Calculated properties

Q: What does PBE give for CdSiN₂ [No. 160] (at p = 4 GPa)?
A: The lowest optical phonon at the zone centre (negative if imaginary) is 113.7 cm⁻¹.

Task: estimate the PBEsol result for rubidium gold selenide (RbAuSe) [No. 63] (+2.4% (100) biaxial strain).
Answer: lowest optical phonon at the zone centre (negative if imaginary) 10.75 cm⁻¹, mean electronic relative permittivity 4.667 and long-wavelength refractive index (mean over directions) 2.160

Q: What does SevenNet-l3i5 (machine-learned potential) give for manganese iridium cobalt nitride (Mn₆IrCoN₂) [No. 225]?
A: The lowest optical phonon at the zone centre (negative if imaginary) is -65.34 cm⁻¹.

Task: estimate the PBEsol result for strontium titanium nitride (SrTiN₂) [No. 129] (at p = 10 GPa).
Answer: lowest optical phonon at the zone centre (negative if imaginary) 120.3 cm⁻¹

Q: What does MACE-MPA-0 (machine-learned potential) give for Mg4S3Te [P3m1]?
A: The lowest optical phonon at the zone centre (negative if imaginary) is 38.94 cm⁻¹.

Task: estimate the PET-OMAD-S (machine-learned potential) result for ε-FeSi [No. 198] (at p = 8 GPa).
Answer: lowest optical phonon at the zone centre (negative if imaginary) 207.8 cm⁻¹

As measured, KO3Cl (P21/m) has a refractive index of 1.409 (monoclinic, at 589 nm, lower of two listed indices).
Q: What does RPBE give for monoclinic KO₃Cl?
A: The lowest optical phonon at the zone centre (negative if imaginary) is 33.23 cm⁻¹, the mean electronic relative permittivity is 2.042 and the long-wavelength refractive index (mean over directions) is 1.429.

Q: What does MACE-MPA-0 (machine-learned potential) give for barium calcium niobium oxide (BaCaNb₂O₆) [No. 25]?
A: The lowest optical phonon at the zone centre (negative if imaginary) is -85.19 cm⁻¹.

Task: estimate the MACE-MPA-0 (machine-learned potential) result for tantalum niobium silicide (Ta₅Nb₅Si₆) [No. 82].
Answer: lowest optical phonon at the zone centre (negative if imaginary) 104.9 cm⁻¹

Task: estimate the PBE result for anti-K2NiF4-type Ca₄Sb₂O.
Answer: lowest optical phonon at the zone centre (negative if imaginary) 56.07 cm⁻¹

Experiment gives unstrained LiCl (Fm-3m) an electronic permittivity of 2.75 (optical) and a refractive index of 1.663 (at 589 nm, grain immersion in white light).
Task: estimate the PBE result for rocksalt LiCl (uniaxially strained by +1.6% along [001]).
Answer: lowest optical phonon at the zone centre (negative if imaginary) 127.2 cm⁻¹, mean electronic relative permittivity 2.938, long-wavelength refractive index (mean over directions) 1.714 and birefringence (extraordinary less ordinary index) 0.000

Task: estimate the Stillinger-Weber (force field) result for Cd₇HgSe₆Te₂ [No. 38].
Answer: lowest optical phonon at the zone centre (negative if imaginary) 53.14 cm⁻¹

Q: What does PBEsol give for Sr2PdO3 [Immm]?
A: The lowest optical phonon at the zone centre (negative if imaginary) is -138.3 cm⁻¹.

Q: What does PBEsol give for Pd3Cu [Pmmm]?
A: The lowest optical phonon at the zone centre (negative if imaginary) is 91.15 cm⁻¹.

Q: What does MACE-MPA-0 (machine-learned potential) give for tungsten phosphide (WP) [No. 109]?
A: The lowest optical phonon at the zone centre (negative if imaginary) is 116.3 cm⁻¹.

Q: What does MACE-MPA-0 (machine-learned potential) give for Ni₂GaBi intermetallic [No. 31]?
A: The lowest optical phonon at the zone centre (negative if imaginary) is 64.28 cm⁻¹.

Task: estimate the non-SCC DFTB (tight binding) result for BN [No. 216] (+2.4% [110] uniaxial strain, lateral dimensions fixed).
Answer: lowest optical phonon at the zone centre (negative if imaginary) 771.2 cm⁻¹

Q: What does MACE-MPA-0 (machine-learned potential) give for SnSi₃C₄ [No. 215]?
A: The lowest optical phonon at the zone centre (negative if imaginary) is 187.3 cm⁻¹.

Q: What does PET-OMAD-S (machine-learned potential) give for Ti2Nb2MoN5 [Cm]?
A: The lowest optical phonon at the zone centre (negative if imaginary) is 90.69 cm⁻¹.

Task: estimate the PET-MAD-S 1.6 (machine-learned potential) result for Pb₂SeTe [No. 166] (-1% (0001) biaxial strain).
Answer: lowest optical phonon at the zone centre (negative if imaginary) 31.29 cm⁻¹

Q: What does PET-OMat-S (machine-learned potential) give for Fe2Cu2InAl [P-6m2]?
A: The lowest optical phonon at the zone centre (negative if imaginary) is -64.92 cm⁻¹.

Task: estimate the PET-OMat-S (machine-learned potential) result for magnesium cadmium zinc selenide (Mg₃Cd₂Zn₃Se₈) [No. 35].
Answer: lowest optical phonon at the zone centre (negative if imaginary) 47.11 cm⁻¹

Task: estimate the PBEsol result for indium gallium arsenide (In₃GaAs₄) [No. 160].
Answer: lowest optical phonon at the zone centre (negative if imaginary) 35.49 cm⁻¹

Q: What does PBEsol give for half-Heusler TiPtSn [F-43m] (-3% biaxial strain in the (001) plane)?
A: The lowest optical phonon at the zone centre (negative if imaginary) is 187.3 cm⁻¹, the mean electronic relative permittivity is 19.97 and the long-wavelength refractive index (mean over directions) is 4.469.

Q: What does PBEsol give for α-MoB2 [P6/mmm] (-3% biaxial strain in the (0001) plane, other dimensions held)?
A: The lowest optical phonon at the zone centre (negative if imaginary) is 355.5 cm⁻¹.

Q: What does SevenNet-l3i5 (machine-learned potential) give for ScInSi₂O₇ [No. 5]?
A: The lowest optical phonon at the zone centre (negative if imaginary) is 120.7 cm⁻¹.

Task: estimate the GFN1-xTB (tight binding) result for Al₂PAs [No. 160] (with the lattice vectors of Ga₂PAs).
Answer: lowest optical phonon at the zone centre (negative if imaginary) 76.49 cm⁻¹

Task: estimate the MACE-MPA-0 (machine-learned potential) result for europium zirconium titanium oxide (Eu₂ZrTiO₆) [No. 123].
Answer: lowest optical phonon at the zone centre (negative if imaginary) -107.2 cm⁻¹

Q: What does LDA give for CdCl2-type NiCl₂ ((0001) biaxial strain, ε_∥ = -4.5%, ε_⊥ = 0)?
A: The lowest optical phonon at the zone centre (negative if imaginary) is 194.9 cm⁻¹.

Q: What does RPBE give for CoAl2 [I4/mmm]?
A: The lowest optical phonon at the zone centre (negative if imaginary) is 231.4 cm⁻¹.

Task: estimate the PBEsol result for MgHgSeTe [No. 156].
Answer: lowest optical phonon at the zone centre (negative if imaginary) 25.84 cm⁻¹

Task: estimate the PBE+D3 result for LiGaO2 [P4/mmm] (remark: doubtful).
Answer: lowest optical phonon at the zone centre (negative if imaginary) 132.8 cm⁻¹